CrMnB2 (space group Amm2), (113) surface; r²SCAN; surface energy: 3.10 J/m2
LiTaO2 (space group P63/mmc), start: r²SCAN; G0W0@r²SCAN; excess of the least direct gap over the band gap by G0W0 from r2SCAN: 0.00 eV
hexagonal ThCo$_{2}$H$_{6}$(10-11) slab (space group No. 191); r²SCAN; surface energy: 1.12 J/m2
monoclinic Sr$_{2}$ZnMoO$_{6}$ (space group No. 14); HSE06; calculated least direct gap: 3.85 eV
orthorhombic In$_{2}$AlN$_{3}$ (space group No. 36); AFQMC on cohesion (against r²SCAN); correction by AFQMC to the cohesive energy: 0.12 eV per atom
monoclinic Zr$_{2}$TiC$_{2}$(010) slab (space group No. 12); r²SCAN; surface energy: 1.70 J/m2
half-Heusler LaPdBi; r²SCANh; volume: 27.5 Å³/atom
KInSe2 (space group I-42d); HSE06; calculated band gap: 2.34 eV [measured: KInSe2 (C2/c): optical gap 2.71 eV (at an unstated temperature, from a Tauc plot of absorption, on a film)]
trigonal CaMg$_{2}$(PO$_{4}$)$_{2}$ (space group No. 147); HSE06; calculated least direct gap: 6.82 eV
monoclinic Li$_{2}$SnS$_{3}$ (space group No. 15); HSE06, with r²SCAN's spin-orbit correction; calculated band gap in the cell: 2.30 eV [measured: band gap 2.38 eV (monoclinic)]
rhombohedral CaGe(BO$_{3}$)$_{2}$ (space group No. 148); AFQMC on cohesion (with the RPA's size correction); cohesive energy by AFQMC: 6.084 eV per atom; share of the cohesive energy that comes from correlation: 31 %
orthorhombic RbLiO (space group No. 62); HSE06; calculated band gap: 3.79 eV
rhombohedral KIrS$_{2}$ (space group No. 166); r²SCAN; bulk modulus: 78 GPa
hexagonal Zr$_{5}$Al$_{3}$N (space group No. 193); r²SCAN; volume: 18.4 Å³/atom
Ca2Zn(PO4)2·2H2O (space group P-1), (2-10) surface; r²SCAN+rVV10; surface energy: 0.81 J/m2
hexagonal Nb$_{2}$MnFe$_{3}$ (space group No. 194); r²SCAN; bulk modulus: 164 GPa
cubic PrPdBi (space group No. 216); r²SCAN (remark: 4f moments left out); magnetic moment: 0.00 μB/atom
α-MnMoO4-type CrVO$_{4}$; r²SCAN+U; shear modulus: 63 GPa; Young's modulus: 168 GPa
cubic Ca$_{3}$PCl$_{3}$; AFQMC on cohesion (with the RPA's size correction); cohesive energy by AFQMC: 4.17 eV per atom; share of the cohesive energy that comes from correlation: 26 %
cubic Cd$_{2}$GeO$_{4}$ (space group No. 227); HSE06; calculated least direct gap: 2.33 eV
senarmontite (Sb$_{2}$O$_{3}$); r²SCAN; density: 5.36 g/cm³; energy above competing phases: -57 meV/atom; cohesive energy: 4.13 eV/atom [measured: density 5.5 g/cm³ (senarmontite, single crystal); Sb2O3 (phase not stated): cohesive energy 4.0547 eV per atom (0 K)]
orthorhombic Na$_{5}$GaGe$_{2}$(110) slab (space group No. 72); r²SCAN; surface energy: 0.28 J/m2
triclinic TeSe (space group No. 1); HSE06; calculated least direct gap: 0.71 eV [measured: Se0.5Te0.5 (alloy, P3121): optical gap 0.75 eV (approximate, nominal composition, optical absorption)]
Ca5Al2 (space group Ibam); r²SCAN; formation energy: -0.17 eV/atom